How well do first-principles methods describe C2H8NO3P (P212121)?

Volume. Calculations give 8.44 Å³/atom with r2SCAN+rVV10. In the lab it is 8.75 Å³/atom (150 K, diffraction).